Relaxed structures from a DFT study of Ti on B's site in BP (F-43m)

They can include metastable forms and reference structures, such as a clean host or a free molecule. Learned potentials proposed many of the starting structures, and made any amorphous part.

A periodic cell (B26P27Ti, charge -1, atomic moments summing to 1.2 μB), relaxed in r2SCAN:
54
Lattice="-6.8043 0 6.8043 0 6.8043 6.8043 -6.8043 6.8043 0" pbc="T T T"
Ti -0.821 0.821 0.832
P -3.376 3.379 3.369
P -5.647 5.65 3.375
P -7.902 7.902 3.434
B -4.512 4.516 4.521
B -6.768 6.772 4.534
B -9.052 9.055 4.519
P -5.645 3.377 5.641
P -3.374 5.649 5.643
P -10.189 7.925 5.648
P -7.921 10.193 5.649
P -7.918 5.653 5.654
P -5.651 7.921 5.654
B -6.768 4.524 6.78
B -9.053 6.792 6.794
B -4.52 6.772 6.781
B -11.277 9.088 6.786
B -6.789 9.055 6.795
B -9.085 11.279 6.789
P -7.901 3.425 7.888
P -10.195 5.656 7.916
P -5.65 5.654 7.92
P -7.923 7.926 7.924
P -3.42 7.903 7.891
P -10.196 10.198 7.92
P -5.654 10.198 7.916
P -12.264 8.027 8.018
P -8.03 12.264 8.026
B -9.052 4.517 9.053
B -11.282 6.787 9.094
B -6.787 6.791 9.06
B -13.529 9.115 9.118
B -9.057 9.06 9.069
B -4.514 9.055 9.052
B -11.331 11.331 9.075
B -6.785 11.284 9.095
B -9.115 13.536 9.126
P -7.922 5.654 10.187
P -10.194 7.918 10.196
P -5.65 7.927 10.186
P -12.471 10.239 10.237
P -7.914 10.196 10.196
P -10.242 12.472 10.242
B -9.081 6.791 11.284
B -11.33 9.066 11.338
B -6.786 9.085 11.283
B -9.064 11.332 11.338
B -13.592 11.371 11.375
B -11.37 13.596 11.376
P -8.009 8.015 12.265
P -10.23 10.232 12.465
P -12.556 12.557 12.55
B -9.097 9.105 13.514
B -11.371 11.374 13.586

A periodic cell (B26P27Ti, charge -1), relaxed in r2SCAN with forces of up to 0.27 eV/Å left:
54
Lattice="-6.8043 0 6.8043 0 6.8043 6.8043 -6.8043 6.8043 0" pbc="T T T"
Ti -0.879 0.873 0.828
P -3.379 3.378 3.363
P -5.645 5.649 3.373
P -7.893 7.921 3.414
B -9.052 4.52 4.541
B -4.512 4.514 4.524
B -6.771 6.775 4.527
B -9.059 9.054 4.521
P -5.646 3.376 5.648
P -3.381 5.648 5.642
P -7.914 5.654 5.658
P -10.196 7.927 5.659
P -5.653 7.919 5.651
P -7.923 10.197 5.652
B -6.76 4.524 6.79
B -9.053 6.793 6.795
B -4.532 6.763 6.78
B -11.293 9.09 6.808
B -6.789 9.056 6.793
B -9.087 11.296 6.8
P -7.864 3.429 7.913
P -5.647 5.646 7.925
P -10.197 5.658 7.912
P -7.92 7.925 7.923
P -3.458 7.879 7.898
P -10.194 10.202 7.925
P -5.651 10.197 7.913
P -12.321 8.003 8.021
P -8 12.294 8.025
B -9.057 4.512 9.043
B -4.517 9.06 9.049
B -11.29 6.793 9.087
B -6.787 6.787 9.06
B -13.527 9.136 9.145
B -9.054 9.06 9.068
B -11.319 11.338 9.087
B -6.778 11.284 9.085
B -9.139 13.544 9.111
P -7.923 5.647 10.182
P -10.196 7.918 10.191
P -5.645 7.922 10.181
P -12.453 10.239 10.248
P -7.908 10.197 10.191
P -10.223 12.474 10.251
B -9.087 6.781 11.28
B -11.318 9.064 11.346
B -6.774 9.082 11.276
B -13.591 11.364 11.368
B -11.361 13.595 11.37
P -8.008 8.02 12.224
P -10.212 10.223 12.474
P -12.54 12.539 12.531
B -9.094 9.068 13.517
B -11.364 11.367 13.581

A periodic cell (B26P27Ti, charge -1, atomic moments summing to 2.3 μB), relaxed in r2SCAN:
54
Lattice="-6.8043 0 6.8043 0 6.8043 6.8043 -6.8043 6.8043 0" pbc="T T T"
Ti -0.971 0.972 0.984
P -3.374 3.378 3.368
P -5.652 5.656 3.378
P -7.906 7.913 3.443
B -9.06 4.527 4.537
B -4.513 4.517 4.519
B -6.777 6.78 4.537
B -9.053 9.055 4.52
B -4.552 0.005 4.554
P -5.647 3.379 5.644
P -3.375 5.651 5.645
P -10.184 7.932 5.649
P -7.928 10.186 5.648
P -7.916 5.655 5.655
P -5.651 7.918 5.656
B -6.768 4.531 6.782
B -9.054 6.79 6.793
B -4.526 6.773 6.783
B -11.282 9.081 6.787
B -6.787 9.056 6.792
B -9.078 11.283 6.787
P -7.904 3.442 7.895
P -10.191 5.659 7.925
P -5.65 5.655 7.912
P -7.922 7.925 7.922
P -3.438 7.909 7.896
P -10.192 10.192 7.916
P -5.657 10.193 7.926
P -12.299 7.986 7.975
P -7.992 12.294 7.985
B -9.049 4.518 9.052
B -11.292 6.791 9.089
B -6.785 6.789 9.057
B -13.52 9.126 9.126
B -9.057 9.06 9.067
B -4.514 9.053 9.053
B -11.328 11.33 9.065
B -6.788 11.294 9.09
B -9.126 13.527 9.13
P -7.929 5.655 10.179
P -10.189 7.92 10.197
P -5.652 7.934 10.178
P -12.451 10.23 10.224
P -7.92 10.19 10.198
P -10.231 12.453 10.227
B -9.068 6.788 11.293
B -11.328 9.062 11.34
B -6.783 9.073 11.293
B -13.605 11.353 11.354
P -7.951 7.958 12.298
P -10.223 10.223 12.46
P -12.485 12.484 12.469
B -9.1 9.108 13.511
B -11.354 11.355 13.602

A periodic cell (B63P64Ti, charge -1, atomic moments summing to 1.2 μB), relaxed in r2SCAN:
128
Lattice="-9.0723 0 9.0723 0 9.0723 9.0723 -9.0723 9.0723 0" pbc="T T T"
B -2.268 4.534 2.266
B -6.785 9.074 2.296
B -9.074 11.355 2.298
P -3.402 3.402 3.399
P -5.673 5.673 3.398
P -7.945 7.938 3.396
P -10.213 10.206 3.398
B -4.537 4.536 4.534
B -6.807 6.811 4.53
B -2.267 6.804 4.536
B -9.072 9.074 4.532
B -11.335 11.337 4.532
P -5.67 3.406 5.666
P -7.94 5.681 5.658
P -3.402 5.673 5.671
P -10.206 7.941 5.664
P -5.67 7.942 5.667
P -12.467 10.208 5.659
P -7.938 10.208 5.666
P -10.205 12.476 5.668
B -4.51 2.279 6.789
B -6.794 4.559 6.79
B -13.6 6.794 6.805
B -9.073 6.807 6.802
B -4.534 6.809 6.805
B -11.336 9.072 6.801
B -6.804 9.074 6.802
B -2.3 9.072 6.786
B -9.069 11.34 6.802
B -11.334 13.61 6.805
B -9.073 15.845 6.783
P -7.948 3.509 7.946
P -10.213 5.68 7.935
P -5.663 5.68 7.935
P -12.465 7.934 7.935
P -7.938 7.942 7.935
P -3.401 7.936 7.94
P -14.636 10.203 7.943
P -10.204 10.209 7.934
P -5.667 10.208 7.935
P -12.467 12.485 7.936
P -7.937 12.479 7.935
P -10.212 14.747 7.94
Ti -8.04 1.026 8.041
B -9.092 4.559 9.089
B -11.34 6.802 9.07
B -6.805 6.806 9.07
B -13.581 9.053 9.088
B -9.072 9.072 9.069
B -4.534 9.073 9.07
B -11.336 11.34 9.069
B -6.803 11.34 9.067
B -15.809 11.417 9.125
B -2.302 11.356 9.072
B -13.597 13.618 9.072
B -9.071 13.61 9.068
B -6.782 15.845 9.069
B -11.337 15.882 9.087
P -10.21 3.396 10.206
P -12.475 5.67 10.203
P -7.939 5.68 10.21
P -14.747 7.939 10.205
P -10.206 7.94 10.203
P -5.668 7.941 10.203
P -12.465 10.209 10.21
P -7.937 10.209 10.201
P -3.402 10.206 10.21
P -14.711 12.511 10.22
P -10.205 12.48 10.202
P -5.67 12.477 10.202
P -7.944 14.749 10.206
P -12.467 14.752 10.191
P -10.209 17.022 10.204
P -16.993 10.227 10.32
B -6.808 4.543 11.347
B -13.609 6.804 11.336
B -9.073 6.803 11.338
B -4.53 6.806 11.335
B -11.339 9.069 11.338
B -6.804 9.072 11.334
B -13.6 11.337 11.347
B -9.072 11.339 11.334
B -4.534 11.337 11.333
B -11.337 13.615 11.334
B -6.807 13.611 11.331
B -9.09 15.884 11.332
B -11.341 18.131 11.338
P -10.206 5.671 12.473
P -12.475 7.94 12.473
P -7.939 7.934 12.463
P -14.734 10.203 12.483
P -10.213 10.208 12.462
P -5.663 10.209 12.464
P -17.015 12.483 12.482
P -12.47 12.482 12.468
P -7.94 12.486 12.462
P -14.738 14.748 12.468
P -10.193 14.754 12.462
P -12.47 17.025 12.466
B -6.809 6.794 13.599
B -13.608 9.078 13.606
B -9.092 9.052 13.58
B -4.527 9.07 13.597
B -15.874 11.34 13.607
B -11.348 11.336 13.6
B -6.792 11.352 13.58
B -18.14 13.606 13.606
B -13.607 13.609 13.605
B -9.076 13.619 13.594
B -11.337 15.879 13.598
P -7.946 10.202 14.632
P -10.209 7.939 14.747
P -12.485 10.201 14.732
P -14.741 12.477 14.739
P -10.22 12.51 14.707
P -17.017 14.732 14.731
P -12.469 14.748 14.734
P -14.71 16.993 14.706
B -9.136 11.408 15.808
B -15.805 18.092 15.796
B -13.608 11.34 15.872
B -15.874 13.607 15.872
B -11.348 13.614 15.877
P -10.327 10.229 16.989
P -12.484 12.483 17.013
P -14.732 14.732 17.013
P -16.989 16.896 16.987
B -13.608 13.606 18.137

A periodic cell (B26P27Ti, charge -3, atomic moments summing to 1.1 μB), relaxed in r2SCAN with forces of up to 0.13 eV/Å left:
54
Lattice="-6.8043 0 6.8043 0 6.8043 6.8043 -6.8043 6.8043 0" pbc="T T T"
Ti -1.043 1.036 1.027
P -3.371 3.37 3.354
P -5.654 5.657 3.374
P -7.883 7.927 3.438
B -9.056 4.52 4.539
B -4.511 4.512 4.515
B -6.777 6.784 4.536
B -9.049 9.048 4.52
P -5.647 3.375 5.644
P -3.379 5.648 5.64
P -10.192 7.924 5.643
P -5.649 7.915 5.65
P -7.922 10.194 5.639
P -7.909 5.651 5.653
B -6.764 4.528 6.787
B -9.053 6.789 6.79
B -4.531 6.77 6.78
B -11.297 9.067 6.797
B -6.787 9.057 6.788
B -9.07 11.294 6.79
P -7.872 3.458 7.907
P -5.644 5.647 7.912
P -10.199 5.655 7.916
P -7.916 7.921 7.92
P -3.477 7.887 7.893
P -10.191 10.193 7.912
P -5.654 10.204 7.916
P -12.364 7.975 7.971
P -7.982 12.35 7.967
B -9.047 4.521 9.046
B -4.526 9.052 9.048
B -11.302 6.803 9.079
B -6.781 6.783 9.06
B -13.5 9.146 9.145
B -9.053 9.057 9.067
B -11.315 11.332 9.073
B -6.8 11.305 9.076
B -9.152 13.514 9.111
P -7.922 5.645 10.185
P -10.186 7.915 10.199
P -5.644 7.924 10.186
P -12.45 10.232 10.228
P -7.91 10.19 10.199
P -10.217 12.468 10.227
B -9.059 6.788 11.303
B -11.318 9.064 11.343
B -6.787 9.059 11.302
B -11.343 13.577 11.349
B -13.572 11.348 11.35
P -7.928 7.934 12.329
P -10.206 10.21 12.473
P -12.516 12.518 12.494
B -9.105 9.084 13.506
B -11.351 11.354 13.57

A periodic cell (B26P27Ti, charge -3), relaxed in r2SCAN with forces of up to 0.18 eV/Å left:
54
Lattice="-6.8043 0 6.8043 0 6.8043 6.8043 -6.8043 6.8043 0" pbc="T T T"
Ti -1.023 1.048 1.046
P -3.37 3.374 3.36
P -5.649 5.661 3.377
P -7.972 7.831 3.481
B -4.51 4.515 4.512
B -6.762 6.788 4.541
B -9.055 9.051 4.526
P -5.643 3.378 5.633
P -7.907 5.659 5.639
P -3.38 5.655 5.647
P -10.187 7.924 5.632
P -7.922 10.2 5.646
P -5.641 7.92 5.652
B -6.763 4.539 6.762
B -9.05 6.791 6.786
B -4.53 6.775 6.785
B -11.28 9.067 6.776
B -6.786 9.057 6.79
B -9.068 11.312 6.808
P -7.868 3.507 7.887
P -5.645 5.646 7.913
P -10.205 5.661 7.913
P -7.92 7.918 7.921
P -3.471 7.882 7.891
P -12.351 7.992 7.941
P -10.19 10.191 7.912
P -5.652 10.198 7.92
P -7.934 12.377 7.964
B -6.679 2.373 9.054
B -9.059 4.529 9.052
B -11.309 6.812 9.07
B -6.784 6.783 9.06
B -4.524 9.045 9.05
B -9.056 9.054 9.065
B -11.341 11.303 9.068
B -6.798 11.299 9.088
B -9.129 13.529 9.175
P -7.929 5.648 10.193
P -10.196 7.916 10.195
P -5.646 7.916 10.187
P -12.471 10.21 10.224
P -7.916 10.179 10.203
P -10.236 12.438 10.214
B -9.067 6.801 11.307
B -6.786 9.047 11.309
B -11.321 9.066 11.345
B -9.061 11.318 11.336
B -11.339 13.572 11.34
B -13.576 11.345 11.352
P -7.915 7.909 12.354
P -10.199 10.211 12.48
P -12.51 12.515 12.49
B -9.093 9.094 13.529
B -11.351 11.35 13.573

A periodic cell (B26P27Ti, charge -2, atomic moments summing to 1.7 μB), relaxed in r2SCAN with forces of up to 0.18 eV/Å left:
54
Lattice="-6.8043 0 6.8043 0 6.8043 6.8043 -6.8043 6.8043 0" pbc="T T T"
Ti -0.999 1 1.01
P -3.373 3.377 3.365
P -5.654 5.656 3.375
P -7.909 7.915 3.449
B -4.514 4.516 4.519
B -6.777 6.78 4.538
B -9.053 9.056 4.527
P -5.645 3.376 5.644
P -3.374 5.648 5.645
P -10.191 7.922 5.642
P -7.919 10.194 5.643
P -7.916 5.653 5.654
P -5.65 7.918 5.654
B -6.767 4.531 6.782
B -9.055 6.79 6.792
B -4.527 6.772 6.783
B -11.287 9.072 6.787
B -6.788 9.058 6.792
B -9.071 11.288 6.789
P -7.906 3.448 7.896
P -10.199 5.655 7.915
P -5.648 5.652 7.914
P -7.919 7.922 7.921
P -3.444 7.909 7.898
P -10.189 10.19 7.914
P -5.654 10.202 7.915
P -12.323 7.987 7.973
P -7.991 12.324 7.978
B -9.05 4.525 9.051
B -11.296 6.795 9.083
B -6.783 6.787 9.06
B -13.504 9.127 9.131
B -9.054 9.056 9.067
B -4.522 9.054 9.051
B -11.323 11.326 9.066
B -6.795 11.299 9.083
B -9.126 13.51 9.133
P -7.92 5.647 10.186
P -10.187 7.915 10.198
P -5.644 7.924 10.186
P -12.454 10.231 10.226
P -7.913 10.189 10.198
P -10.229 12.459 10.227
B -9.063 6.788 11.298
B -11.325 9.06 11.337
B -6.786 9.065 11.299
B -13.573 11.348 11.35
B -9.058 11.327 11.338
B -11.346 13.577 11.349
P -7.948 7.952 12.323
P -10.221 10.223 12.461
P -12.514 12.518 12.494
B -9.104 9.112 13.496
B -11.355 11.357 13.571

A periodic cell (B63P64Ti, charge -1, atomic moments summing to 1.2 μB), relaxed in r2SCAN with forces of up to 0.10 eV/Å left:
128
Lattice="-9.0723 0 9.0723 0 9.0723 9.0723 -9.0723 9.0723 0" pbc="T T T"
B -4.562 4.561 0.001
B -6.846 6.846 0.001
Ti -0.786 0.787 0.784
B -4.526 2.261 2.264
B -2.264 4.526 2.265
B -4.532 6.803 2.27
P -3.396 3.394 3.395
P -5.668 5.666 3.402
P -7.933 7.931 3.396
P -10.179 10.178 3.426
B -2.263 2.261 4.524
B -4.532 4.53 4.532
B -11.348 6.803 4.549
B -6.804 6.804 4.536
B -2.27 6.803 4.532
B -9.056 9.056 4.545
B -6.804 11.349 4.549
B 0 4.56 4.561
P -5.668 3.4 5.668
P -7.937 5.668 5.666
P -3.402 5.667 5.668
P -10.205 7.935 5.675
P -5.668 7.937 5.667
P -12.475 10.206 5.668
P -7.936 10.204 5.675
P -10.209 12.475 5.668
B -6.847 0.001 6.847
B -11.349 4.55 6.803
B -6.804 4.537 6.803
B -13.629 6.817 6.817
B -9.069 6.804 6.803
B -4.537 6.804 6.803
B -0.003 6.846 6.846
B -11.34 9.073 6.805
B -6.804 9.07 6.803
B -13.603 11.34 6.804
B -9.075 11.34 6.804
B -4.55 11.349 6.804
B -11.342 13.603 6.804
B -6.818 13.627 6.817
P -7.932 3.397 7.931
P -10.206 5.677 7.934
P -5.667 5.667 7.936
P -12.479 7.944 7.943
P -7.939 7.939 7.938
P -3.397 7.932 7.933
P -14.74 10.211 7.938
P -10.208 10.208 7.941
P -5.677 10.205 7.935
P -12.48 12.478 7.943
P -7.944 12.477 7.944
P -10.212 14.739 7.937
B -9.055 4.548 9.054
B -11.342 6.805 9.075
B -6.803 6.803 9.068
B -13.611 9.077 9.079
B -9.074 9.073 9.074
B -4.548 9.055 9.055
B -11.344 11.343 9.075
B -6.805 11.341 9.075
B -15.809 11.391 9.067
B -13.613 13.612 9.083
B -9.078 13.611 9.078
B -11.391 15.809 9.067
P -10.179 3.432 10.178
P -12.476 5.668 10.209
P -7.935 5.677 10.206
P -14.741 7.936 10.213
P -10.21 7.941 10.209
P -5.676 7.934 10.205
P -12.478 10.211 10.211
P -7.941 10.208 10.209
P -3.429 10.178 10.179
P -14.722 12.503 10.206
P -10.211 12.477 10.21
P -5.668 12.475 10.209
P -12.503 14.722 10.206
P -7.936 14.74 10.212
P -16.775 10.332 10.33
P -10.33 16.773 10.329
B -6.802 4.55 11.347
B -9.075 6.805 11.341
B -4.55 6.802 11.347
B -11.345 9.076 11.344
B -6.806 9.073 11.34
B -13.61 11.347 11.347
B -9.076 11.344 11.343
B -11.347 13.61 11.346
B -6.805 13.603 11.342
B -15.809 9.069 11.391
B -18.07 11.389 11.386
B -9.068 15.809 11.391
B -11.386 18.069 11.385
P -10.208 5.668 12.477
P -12.48 7.941 12.48
P -7.943 7.943 12.479
P -14.723 10.208 12.504
P -10.211 10.211 12.477
P -5.669 10.205 12.477
P -17.01 12.513 12.511
P -12.478 12.477 12.478
P -7.942 12.478 12.48
P -10.207 14.722 12.503
P -14.755 14.755 12.49
P -12.51 17.009 12.508
B -6.818 6.817 13.63
B -13.613 9.084 13.612
B -9.079 9.078 13.61
B -11.347 11.346 13.61
B -6.804 11.34 13.604
B -13.615 13.614 13.614
B -9.084 13.613 13.612
B -13.631 18.142 13.631
P -10.212 7.937 14.741
P -12.505 10.208 14.723
P -7.938 10.21 14.741
P -10.207 12.504 14.722
P -14.754 12.49 14.753
P -17.032 14.772 14.774
P -12.491 14.754 14.754
P -14.773 17.034 14.773
B -11.392 9.069 15.809
B -9.069 11.392 15.809
P -10.332 10.332 16.776
P -12.512 12.513 17.009
P -14.774 14.772 17.031
P -17.113 17.111 17.112
B -11.388 11.389 18.07

A periodic cell (B26P27Ti, charge -3, net moment 2 μB), relaxed in HSE06 with forces of up to 0.16 eV/Å left:
54
Lattice="-6.8043 0 6.8043 0 6.8043 6.8043 -6.8043 6.8043 0" pbc="T T T"
Ti -1.05 1.041 1.027
P -3.37 3.368 3.355
P -5.654 5.657 3.371
P -7.879 7.923 3.43
B -4.511 4.513 4.518
B -6.775 6.782 4.537
B -9.047 9.044 4.52
P -5.648 3.368 5.645
P -3.371 5.65 5.642
P -10.196 7.919 5.64
P -5.647 7.917 5.646
P -7.917 10.196 5.636
P -7.912 5.649 5.65
B -6.76 4.529 6.786
B -9.053 6.788 6.791
B -4.534 6.767 6.778
B -11.299 9.061 6.801
B -6.786 9.056 6.789
B -9.063 11.295 6.793
P -7.866 3.45 7.903
P -5.642 5.644 7.917
P -10.201 5.654 7.915
P -7.918 7.922 7.921
P -3.471 7.882 7.889
P -10.191 10.194 7.906
P -5.653 10.207 7.914
P -12.378 7.963 7.962
P -7.971 12.364 7.957
B -9.044 4.519 9.043
B -4.525 9.049 9.046
B -11.303 6.806 9.076
B -6.782 6.784 9.061
B -13.494 9.141 9.141
B -9.055 9.06 9.067
B -11.311 11.33 9.078
B -6.803 11.307 9.073
B -9.149 13.507 9.104
P -7.919 5.642 10.187
P -10.186 7.913 10.198
P -5.641 7.922 10.188
P -12.454 10.235 10.231
P -7.908 10.192 10.198
P -10.22 12.476 10.23
B -9.054 6.792 11.301
B -11.315 9.069 11.341
B -6.79 9.056 11.301
B -9.061 11.322 11.341
B -13.563 11.357 11.359
B -11.354 13.567 11.358
P -7.928 7.935 12.34
P -10.21 10.213 12.479
P -12.537 12.539 12.522
B -9.103 9.082 13.505
B -11.358 11.361 13.566

A periodic cell (B26P27Ti, charge -2, net moment 3 μB), relaxed in HSE06:
54
Lattice="-6.8043 0 6.8043 0 6.8043 6.8043 -6.8043 6.8043 0" pbc="T T T"
Ti -1 1.002 1.011
P -3.373 3.376 3.365
P -5.654 5.656 3.373
P -7.906 7.911 3.443
B -4.514 4.516 4.519
B -6.776 6.779 4.54
B -9.051 9.054 4.525
P -5.646 3.372 5.645
P -3.371 5.649 5.645
P -10.192 7.92 5.641
P -7.917 10.195 5.641
P -7.917 5.652 5.653
P -5.649 7.92 5.653
B -6.767 4.53 6.781
B -9.055 6.79 6.793
B -4.527 6.771 6.782
B -11.287 9.07 6.789
B -6.787 9.058 6.793
B -9.068 11.288 6.79
P -7.903 3.442 7.895
P -10.2 5.655 7.914
P -5.648 5.651 7.915
P -7.92 7.923 7.921
P -3.438 7.907 7.897
P -10.189 10.191 7.911
P -5.653 10.203 7.914
P -12.33 7.981 7.968
P -7.984 12.331 7.973
B -9.049 4.524 9.05
B -11.296 6.796 9.083
B -6.784 6.787 9.06
B -13.499 9.123 9.128
B -9.055 9.057 9.067
B -4.522 9.053 9.051
B -11.323 11.326 9.067
B -6.795 11.299 9.082
B -9.122 13.504 9.13
P -7.918 5.648 10.187
P -10.187 7.914 10.197
P -5.645 7.921 10.187
P -12.457 10.233 10.228
P -7.912 10.19 10.196
P -10.232 12.462 10.229
B -9.063 6.79 11.298
B -11.325 9.062 11.337
B -6.788 9.065 11.298
B -9.06 11.327 11.337
B -13.569 11.353 11.355
B -11.351 13.572 11.354
P -7.949 7.952 12.328
P -10.224 10.225 12.462
P -12.528 12.531 12.51
B -9.103 9.11 13.493
B -11.359 11.361 13.569

A periodic cell (B26P27Ti, charge -1), relaxed in HSE06 with forces of up to 0.24 eV/Å left:
54
Lattice="-6.8043 0 6.8043 0 6.8043 6.8043 -6.8043 6.8043 0" pbc="T T T"
Ti -0.906 0.899 0.836
P -3.378 3.376 3.365
P -5.647 5.651 3.371
P -7.894 7.922 3.412
B -9.052 4.521 4.538
B -4.513 4.516 4.523
B -6.771 6.776 4.527
B -9.058 9.053 4.525
P -3.378 5.647 5.646
P -5.643 3.373 5.65
P -7.915 5.653 5.656
P -10.2 7.923 5.657
P -5.654 7.921 5.65
P -7.92 10.201 5.651
B -6.758 4.524 6.788
B -9.053 6.792 6.794
B -4.534 6.763 6.779
B -11.294 9.085 6.812
B -6.791 9.055 6.793
B -9.082 11.299 6.804
P -7.864 3.425 7.912
P -5.647 5.646 7.926
P -10.197 5.654 7.907
P -7.922 7.924 7.923
P -3.449 7.877 7.896
P -10.195 10.203 7.924
P -5.647 10.196 7.907
P -12.325 7.988 8.016
P -7.984 12.298 8.022
B -9.056 4.511 9.042
B -4.516 9.056 9.046
B -11.283 6.79 9.09
B -6.787 6.788 9.06
B -13.523 9.134 9.141
B -9.055 9.06 9.067
B -11.319 11.338 9.088
B -6.774 11.277 9.087
B -9.133 13.537 9.11
P -7.92 5.644 10.183
P -10.192 7.92 10.193
P -5.64 7.919 10.182
P -12.456 10.24 10.248
P -7.909 10.194 10.191
P -10.225 12.477 10.252
B -9.084 6.78 11.281
B -11.319 9.065 11.345
B -6.77 9.082 11.275
B -13.581 11.369 11.373
B -11.367 13.584 11.377
P -8.002 8.018 12.229
P -10.219 10.231 12.471
P -12.559 12.555 12.549
B -9.098 9.074 13.508
B -11.37 11.373 13.572

A periodic cell (B26P27Ti, charge -1, net moment 2 μB), relaxed in HSE06 with forces of up to 0.11 eV/Å left:
54
Lattice="-6.8043 0 6.8043 0 6.8043 6.8043 -6.8043 6.8043 0" pbc="T T T"
Ti -0.854 0.85 0.86
P -3.378 3.38 3.369
P -5.647 5.651 3.373
P -7.901 7.901 3.432
B -4.513 4.517 4.522
B -6.768 6.771 4.534
B -9.052 9.054 4.519
P -5.646 3.374 5.643
P -3.373 5.65 5.645
P -10.191 7.923 5.648
P -7.92 10.194 5.648
P -7.917 5.653 5.652
P -5.652 7.922 5.652
B -6.766 4.526 6.779
B -9.052 6.792 6.794
B -4.525 6.77 6.779
B -11.277 9.087 6.789
B -6.789 9.056 6.795
B -9.082 11.282 6.791
P -7.902 3.426 7.886
P -10.196 5.655 7.913
P -5.65 5.652 7.922
P -7.923 7.926 7.924
P -3.426 7.904 7.89
P -10.194 10.199 7.92
P -5.652 10.198 7.913
P -12.272 8.015 8.01
P -8.015 12.276 8.017
B -9.052 4.517 9.05
B -11.279 6.788 9.095
B -6.787 6.791 9.059
B -13.525 9.116 9.119
B -9.056 9.061 9.068
B -4.516 9.054 9.051
B -11.329 11.333 9.077
B -6.785 11.282 9.094
B -9.118 13.532 9.123
P -7.921 5.652 10.185
P -10.191 7.92 10.198
P -5.648 7.923 10.186
P -12.47 10.239 10.237
P -7.913 10.194 10.197
P -10.24 12.473 10.243
B -9.078 6.79 11.286
B -11.329 9.067 11.338
B -6.785 9.081 11.285
B -9.063 11.33 11.337
B -13.584 11.37 11.373
B -11.368 13.587 11.375
P -7.999 8.004 12.275
P -10.232 10.235 12.463
P -12.557 12.557 12.55
B -9.103 9.107 13.51
B -11.372 11.374 13.579

A periodic cell (B26P27Ti, charge -1, net moment 2 μB), relaxed in DD-RSH-CAM with forces of up to 0.18 eV/Å left:
54
Lattice="-6.8043 0 6.8043 0 6.8043 6.8043 -6.8043 6.8043 0" pbc="T T T"
Ti -0.841 0.838 0.848
P -3.376 3.381 3.371
P -5.648 5.653 3.372
P -7.899 7.9 3.427
B -4.515 4.518 4.523
B -6.767 6.772 4.537
B -9.05 9.053 4.518
P -5.645 3.372 5.644
P -3.37 5.648 5.644
P -10.19 7.92 5.643
P -7.917 10.194 5.644
P -7.92 5.652 5.653
P -5.649 7.923 5.653
B -6.766 4.525 6.78
B -9.053 6.792 6.794
B -4.52 6.771 6.781
B -11.273 9.084 6.786
B -6.79 9.055 6.794
B -9.082 11.277 6.789
P -7.901 3.42 7.887
P -10.195 5.653 7.911
P -5.649 5.653 7.921
P -7.924 7.926 7.924
P -3.414 7.905 7.891
P -10.196 10.198 7.917
P -5.651 10.198 7.911
P -12.265 8.016 8.01
P -8.018 12.264 8.019
B -9.051 4.516 9.052
B -11.277 6.786 9.095
B -6.787 6.791 9.06
B -13.523 9.113 9.118
B -9.058 9.061 9.067
B -4.513 9.055 9.052
B -11.33 11.331 9.078
B -6.783 11.279 9.097
B -9.114 13.529 9.125
P -7.919 5.651 10.188
P -10.193 7.919 10.197
P -5.647 7.923 10.187
P -12.475 10.244 10.239
P -7.916 10.194 10.196
P -10.246 12.476 10.243
B -9.081 6.79 11.283
B -11.331 9.069 11.335
B -6.785 9.085 11.281
B -9.066 11.333 11.336
B -13.581 11.379 11.382
B -11.378 13.584 11.383
P -8.002 8.008 12.263
P -10.235 10.237 12.463
P -12.579 12.579 12.575
B -9.099 9.107 13.506
B -11.378 11.38 13.577

A periodic cell (B26P27Ti, charge -3, net moment 2 μB), relaxed in DD-RSH-CAM:
54
Lattice="-6.8043 0 6.8043 0 6.8043 6.8043 -6.8043 6.8043 0" pbc="T T T"
Ti -1.051 1.044 1.032
P -3.37 3.369 3.355
P -5.654 5.656 3.373
P -7.88 7.924 3.434
B -9.058 4.52 4.539
B -4.51 4.512 4.517
B -6.775 6.781 4.537
B -9.049 9.046 4.519
P -5.648 3.372 5.645
P -3.374 5.649 5.641
P -10.194 7.921 5.641
P -5.649 7.915 5.648
P -7.919 10.194 5.637
P -7.91 5.65 5.651
B -6.761 4.528 6.786
B -9.053 6.788 6.791
B -4.532 6.768 6.779
B -11.298 9.064 6.8
B -6.786 9.057 6.789
B -9.067 11.294 6.792
P -7.87 3.453 7.904
P -5.643 5.646 7.914
P -10.2 5.654 7.914
P -7.917 7.921 7.92
P -3.472 7.886 7.89
P -10.19 10.193 7.91
P -5.654 10.205 7.914
P -12.373 7.964 7.962
P -7.97 12.358 7.957
B -9.046 4.519 9.046
B -4.525 9.051 9.049
B -11.302 6.804 9.08
B -6.782 6.784 9.061
B -13.495 9.141 9.143
B -9.053 9.057 9.066
B -11.314 11.332 9.074
B -6.801 11.306 9.077
B -9.149 13.508 9.107
P -7.919 5.645 10.186
P -10.186 7.915 10.198
P -5.644 7.922 10.187
P -12.45 10.235 10.23
P -7.91 10.191 10.197
P -10.22 12.471 10.228
B -9.058 6.791 11.302
B -11.317 9.066 11.343
B -6.789 9.06 11.302
B -13.568 11.353 11.355
B -11.349 13.572 11.355
P -7.925 7.932 12.336
P -10.21 10.213 12.474
P -12.533 12.534 12.511
B -9.104 9.083 13.504
B -11.356 11.359 13.568
